How well do first-principles methods describe NaCo(SO4)F·2H2O (P21/m)?

Volume: calculated: r2SCAN+U 9.74 Å³/atom | experiment: 9.90 Å³/atom (298 K, diffraction)